DFT results

r2SCAN gives InSnF5 in Immm (remark: without LO-TO splitting) a highest phonon wavenumber at q = 0 (without LO–TO splitting) of 577 cm-1.
PET-OMAD-S (machine-learned potential) gives S5SeSr4 in Cm, No. 8 (remark: without LO-TO splitting) a highest phonon wavenumber at q = 0 (without LO–TO splitting) of 402 cm-1.
PET-OMat-S (machine-learned potential) gives InAl4N4As in R3m (remark: without LO-TO splitting) a highest phonon wavenumber at q = 0 (without LO–TO splitting) of 736 cm-1.
HISS gives NiTi2 in I4/mmm, No. 139 (ε_biax = +1.2% in the (001) plane) a DOS within ~0.2 eV of EF of 0.490 states/eV per atom, an average Fermi velocity of 5.277 10⁵ m/s, a strain energy per atom of 2.136 meV atom⁻¹ and an average in-plane stress (tensile positive) of 2.138 GPa.
HSE06 gives Hf2NbSb in P4/mmm, No. 123 a DOS within ~0.2 eV of EF of 0.483 states/eV per atom and an average Fermi velocity of 5.113 10⁵ m/s.
LDA predicts that CaTi2N3 in Immm has a DOS within ~0.2 eV of EF of 0.376 states/eV per atom.
GW (G₀W₀@r2SCAN) predicts that AlIn4P5 in R3m, No. 160 has a calculated lowest direct band-gap energy E_dir of 1.746 eV. Measurements on Al0.2In0.8P (P63mc) find a band gap of 1.8 eV (nanostructure, 300 K, broad cathodoluminescence peak assigned to the shell).
PET-OMat-S (machine-learned potential) gives AuP2Si in P-4m2, No. 115 a heat of formation of -0.12 eV/atom.
HSE06 gives Ca2F8Sn in C2/m, No. 12 (under +1.5% shear between [010] and [001]) a calculated energy gap of 7.08 eV.
SevenNet-l3i5 (machine-learned potential) gives Br2ClILi4 in I-4, No. 82 a Debye temperature from elastic constants of 165.6 K.
mBEEF gives AlSSbZn in R3m, No. 160 a conduction-band effective mass of 0.19 m_0.
HSE06 predicts that MoTa10W in C2/m, No. 12 has a DOS within ~0.4 eV of EF of 0.905 states/eV per atom and a largest normal-mode wavenumber at the simulation cell's Brillouin-zone center of 213.6 cm-1.
optB86b-vdW predicts that tetragonal As2BaNi2 in I4/mmm, No. 139 has a DOS within ~0.2 eV of EF of 0.759 states/eV per atom.
MACE-MPA-0 (machine-learned potential) gives TiAu2 in I4/mmm a heat of formation of -0.43 eV/atom.
r2SCAN+rVV10 gives Cd3HgS3Te in R3m, No. 160 a calculated lowest direct band-gap energy E_dir of 0.676 eV.
rVV10 predicts that In4S2SeTe in R3m, No. 160 has a c44 of 8.94 GPa and a Poisson's ratio (Voigt–Reuss–Hill average) of 0.298.
HSE06 predicts that MgNi2AsP in Fmm2 has a calculated energy gap of 0.00 eV.
PBEsol on HSE06 bands + spin-orbit coupling gives PtS in P42/mmc a spherically averaged electron mobility μn (300 K) of 388.9 cm²/(V s), an in-plane (basal) electron mobility at room temperature of 265.7 cm²/(V s) and an electron mobility μe in the c direction at room temperature of 635.4 cm²/(V s).
r2SCAN predicts that GeSbZr in P4/nmm, No. 129 has a frequency of the lowest Γ-point optical mode (negative values denote imaginary frequencies) of 96.99 cm-1.
AM05 predicts that Zr2HfC2N in P-3m1 has a DOS within ~0.2 eV of EF of 0.177 states/eV per atom.
HSE06 predicts that rhombohedral LaAlO3 in R-3c (+1.6% uniaxial strain along [0001]) has a calculated energy gap of 5.27 eV. Experimentally, unstrained LaAlO3 (R-3c) has a band gap of 5.6 eV (single crystal, optical measurement).
LDA predicts that As4SiS8 in F-43m (at 2 GPa) has an orientationally averaged electronic relative permittivity εr,∞ of 11.46, a long-wavelength refractive index n∞ averaged over polarisation directions of 3.386 and a birefringence n∥ − n⊥ relative to the optic axis of 0.000.
mBEEF gives CuNi4Sc in F-43m, No. 216 a heat of formation of -0.31 eV/atom.
WC gives As6Mg4SbV in Cm, No. 8 (remark: doubtful: it includes the strain energy of another functional's geometry) a heat of formation of -0.17 eV/atom.
r2SCAN predicts that GaInOSe2 in Cc, No. 9 (remark: doubtful: it relaxed to a cell whose proportions differ from the given one's by over 8%) has a harmonic mean of the directional hole effective masses of 1.158 m_0, a Hill shear modulus of 9.10 GPa, a Hill-averaged Young's modulus of 22.36 GPa, a Poisson's ratio (Voigt–Reuss–Hill average) of 0.229 and a speed of sound (longitudinal, polycrystalline) of 2.318 km s⁻¹.
MACE-MPA-0 (machine-learned potential) predicts that Li2BaO2 in P-3m1 has a c44 of 39.70 GPa, a Poisson's ratio (Voigt–Reuss–Hill average) of 0.303, a speed of sound (longitudinal, polycrystalline) of 4.851 km s⁻¹, a polycrystalline shear wave velocity of 2.580 km s⁻¹ and a Debye temperature from elastic constants of 355.3 K.
HSE06 gives AgInSn2 in P4/mmm, No. 123 a heat of formation of 0.08 eV/atom.
HSE06 gives CoFCl in P21/m a net spin moment of 1.00 μ_B/atom.
PBEsol predicts that Cu2HgS4Si in I-42m, No. 121 has a K0 of 85 GPa.
OFR2 gives Ba2AlTaO6 in Fm-3m (remark: doubtful) a harmonic mean of the directional hole effective masses of 1.205 m_0.
rev-vdW-DF2 predicts that AsB4PSb2 in Pmm2, No. 25 (pressure: 6 GPa) has a frequency of the lowest Γ-point optical mode (negative values denote imaginary frequencies) of 106.2 cm-1.
HSE06 gives CuInNi2 in I-4m2, No. 119 (remark: doubtful: it includes the strain energy of another functional's geometry) a heat of formation of -0.03 eV/atom.